DFT results

crystal & symmetry & system & method & remark & result & measured \\
\hline
trigonal ordered AlP₀.₅As₀.₅ & P3m1, trigonal & - & GW (G0W0 from LDA) & - & computed band gap 2.2 eV & - \\
orthorhombic VZrSi₂ & Immm, orthorhombic & - & PET-MAD-S 1.6 (machine-learned potential) & without LO-TO splitting & highest zone-center phonon frequency 366 cm⁻¹ & - \\
rhombohedral Al₁₀CoNb & R3̄, rhombohedral & - & PET-OMat-S (machine-learned potential) & - & formation energy -0.2 eV per atom & - \\
triclinic Pt₂ZnCdF₁₂ & P1̄, triclinic & under biaxial strain of -1.5% in the (001) plane & SevenNet-0+D3(BJ) (machine-learned potential) & - & energy relative to the unstrained cell 0.849 meV/atom; mean in-plane stress, positive in tension -0.684 GPa & - \\
cubic SnTiPb₂O₆ & Fm3̄m, cubic & - & MACE-MPA-0+D3(BJ) (machine-learned potential) & - & shear modulus (Hill average) 33.93 GPa; Young's modulus (Hill average) 95.42 GPa; elastic constant C11 284.2 GPa; elastic constant C12 112.1 GPa; elastic constant C44 16.06 GPa; Poisson's ratio (Hill average) 0.406 & - \\
orthorhombic Sn₂Ag₃Li₃ & Pmm2, orthorhombic & under biaxial strain of -3% in the (001) plane & SevenNet-0 (machine-learned potential) & - & energy relative to the unstrained cell 6.123 meV/atom; mean in-plane stress, positive in tension -1.827 GPa & - \\
ScBiO2S & I4mm & - & PBEsol & - & density 6.835 g/cm³; mean distance to the nearest neighbour 2.322 Å; lattice constant a 3.671 Å; lattice constant c 11.47 Å; mean distance from the S site to its 12 nearest neighbours 3.139 Å & - \\
monoclinic antimony triselenide & C2/m, monoclinic & - & PBE+D3(BJ) & - & volume 26 Å³ per atom & Sb2Se3 (Pnma): volume 26.92 Å³/atom (diffraction) \\
bcc molybdenum & - & - & optB88-vdW & - & volume 16 Å³ per atom & volume 15.59 Å³/atom (diffraction) \\
AuCoAs2 & P-3m1 & +3% biaxial strain in the (10-10) plane & PET-MAD-S 1.6 (machine-learned potential) & - & mean in-plane stress, positive in tension 3.922 GPa & - \\
PbZrO2Se & P4/mmm & at 6 GPa & r²SCAN & - & volume 18 Å³ per atom & - \\
tetragonal InPdLaO₄ & I4mm, tetragonal & - & MACE-MPA-0 (machine-learned potential) & - & volume 14 Å³ per atom & - \\
trigonal GeSn₂SSe₂ & P3m1, trigonal & - & r2SCAN+rVV10 & - & shear modulus (Hill average) 22.51 GPa; Young's modulus (Hill average) 56.43 GPa; elastic constant C11 91.48 GPa; elastic constant C12 24.84 GPa; elastic constant C13 27.15 GPa & - \\
Mo₃S₄Se₂ & - & two-dimensional (2D) nanosheet & HSE06 & - & computed smallest direct gap 2.121 eV & - \\
rhombohedral ordered ZnS₀.₅Se₀.₅ & R3̄m, rhombohedral & - & LDA & - & lowest optical phonon at the zone centre (negative if imaginary) -48.71 cm⁻¹ & - \\
orthorhombic VHfO₄ & Cmmm, orthorhombic & under uniaxial strain of +0.8% in the [100] direction & PBE & - & volume 11 Å³ per atom & - \\